Simulation summary

We ran LDA on an In dopant on a Sc site in ScTe (P63/mmc, No. 194) (1 of 16 replaced) (remark: doubtful: it includes the strain energy of another functional's geometry) and found that its energy of substitution is 2.5 eV. We ran PBEsol on Fe3N2(001) surface (Pnma, No. 62) (5.5-Å-thick slab) and found that its vacuum work function is 4.9 eV. We ran r2SCAN+rVV10 on a Te dopant on a Ga site in wurtzite GaN (P63mc, No. 186) (1 of 18 replaced) and found that its energy of substitution is 7.1 eV. When the (100) surface of Cs2PbBr4 (C2/m) (6.2 Å film) is calculated with HISS+SOC, the electron affinity is 2.2 eV. We ran LDA on a Ca dopant on a Sr site in BaSr2Pd (Cmcm, No. 63) (1 of 12 replaced) (remark: doubtful: it includes the strain energy of another functional's geometry) and found that its energy of substitution is 0.1 eV. We ran r²SCAN on Mg7Sn(100) surface (I4/mmm, No. 139) (4.5-Å-thick slab) (remark: doubtful) and found that its DOS within ~0.2 eV of E_F is 0.561 states/eV per atom. We ran PBEsol on YRhPdZn (F-43m) and found that its ΔE_f is -0.7 eV per atom. When FePd5Cu6(001) surface (Immm, No. 71) (5.7-Å-thick slab) is calculated with PBEsol, the E_surf is 1.8 J/m^2. We ran r2SCAN+D3(BJ)-ATM on Hf3AlN (Cmcm) and found that its DOS within ~0.4 eV of E_F is 0.457 states/eV per atom. We ran r²SCAN on SrNiCu2 (R3m, No. 160) and found that its lattice parameter along the a axis is 4.131 Å and its c lattice constant is 15.47 Å. We ran WC on CdF2(110) surface (P42/mnm, No. 136) (7.2-Å-thick slab) and found that its calculated VBM–CBM gap is 2.7 eV. When bulk CdF2 (Fm-3m) is measured, the band gap is 8.0 eV (approximate value). When a Co dopant on a Ni site in NiAl7 (Fm-3m, No. 225) (1 of 4 replaced) is calculated with r²SCAN (remark: doubtful), the DOS within ~0.4 eV of E_F is 0.428 states/eV per atom. When a Ru dopant on a Ti site in MnTiVSe4 (P1, No. 1) (1 of 4 replaced) is calculated with LDA (remark: doubtful: it includes the strain energy of another functional's geometry), the energy of substitution is 2.5 eV. When Lu5ScIrO12 (P1) is calculated with PBEsol (remark: doubtful: the gap is so narrow that the bands may be inverted), the harmonic average of the effective mass of holes over crystal directions is 2.413 m_0. We ran PBEsol+D3(BJ) on Br4I3Cl (Imm2, No. 44) (remark: doubtful: it includes the strain energy of another functional's geometry) and found that its ΔE_f is -0.5 eV per atom. We ran LDA on VSn(10-11) surface (P6/mmm, No. 191) (7.6-Å-thick slab) (remark: doubtful: it includes the strain energy of another functional's geometry) and found that its E_surf is 1.9 J/m^2. We ran PET-MAD-S 1.6+D3(BJ) (machine-learned potential) on Ca6SeTe5 (C2/m, No. 12) and found that its ΔE_f is -2.0 eV per atom. We ran HSE06+D3(BJ) on a sheet of W2ReS3Se3 (Cm) (1 layer) and found that its DOS within ~0.2 eV of E_F is 0.172 states/eV per atom. When a neutral Cu vacancy (next to 10 Cu and 2 Rh) in RhCu5 (R32) (24-atom cell, Cu-rich) is calculated with LDA (remark: doubtful: it includes the strain energy of another functional's geometry), the defect formation enthalpy ΔH_f is 1.7 eV. We ran GW (G₀W₀@HSE06) on an Al dopant on a Ga site (site 4 of 4) in ordered GaP0.5As0.5 (Pmc21, No. 26) (6.25% Al substitution) (remark: doubtful: differences from other cells or methods may come from unequal k-meshes, smearings or other settings) and found that its calculated largest energy gap near the Fermi level is 1.876 eV and its calculated electronic gap between occupied and empty levels is 1.876 eV. As measured, undoped GaP0.5As0.5 (alloy, F-43m) has a band gap of 2.0 eV (300 K). When Ag7AuAlGeSb (Cm, No. 8) is calculated with LDA (remark: doubtful: it includes the strain energy of another functional's geometry), the Ag7AuAl2Sb–Ag7AuGe2Sb mixing energy (Cm endmembers as reference) is 1.791 meV atom⁻¹. We ran rVV10 on a Ti dopant on a Zr site in ZrSnSe4 (Pmn21, No. 31) (1 of 4 replaced) and found that its energy of substitution is 0.8 eV. When a neutral Cr interstitial in CrAu3 (I4/mmm) (32-atom cell, Cr-rich) is calculated with PET-OMat-S (machine-learned potential), the defect formation enthalpy ΔH_f is 3.1 eV. We ran HSE06 on CoIn8(10-10) surface (P-62m, No. 189) (20.2-Å-thick slab) and found that its calculated VBM–CBM gap is 0.0 eV. When TiMn2Sb(110) surface (Fm-3m, No. 225) (8.5-Å-thick slab) is calculated with PBEsol (remark: doubtful), the E_surf is 1.9 J/m^2. We ran PBEsol on a Cr dopant on a Mo site in ScMoNi6 (Pmm2, No. 25) (1 of 4 replaced) and found that its energy of substitution is 0.6 eV. When La4PdZn(101) surface (P4/mcc, No. 124) (4.7-Å-thick slab) is calculated with HSE06 (remark: doubtful: it includes the strain energy of another functional's geometry), the E_surf is 0.7 J/m^2. When a S dopant on an As site (site 3 of 4) in In3Ga3P2As4 (P1, No. 1) (1 of 8 replaced) is calculated with PET-OMat-S (machine-learned potential), the energy of substitution is -0.4 eV. When RbNiBr3(11-20) surface (P63/mmc, No. 194) (7.2-Å-thick slab) is calculated with PBEsol (remark: not the ground state), the calculated VBM–CBM gap is 0.7 eV. We ran optB88-vdW on the (001) surface of Ba3AuAg3 (C2/m) (15.9 Å film) and found that its DOS within ~0.2 eV of E_F is 0.553 states/eV per atom. When neutral C at an interstitial site in Ba2SrAg6 (P-31m, No. 162) (supercell of 27 atoms) is calculated with r2SCAN+D3(BJ)-ATM+SOC, the DOS within ~0.4 eV of E_F is 0.404 states/eV per atom. We ran HSE06 on Y4Co4Ga(010) surface (C2/m, No. 12) (6.0-Å-thick slab) and found that its net spin moment is 0.5 μB/atom.